Computed values

| crystal | system | functional | mean atomic volume [A^3/atom] | expt. |
|---|---|---|---|---|
| hexagonal CdS | at 2 GPa | r2SCAN | 24.6 | CdS (P63mc) at ambient pressure: volume 25.12 Å³/atom (diffraction) |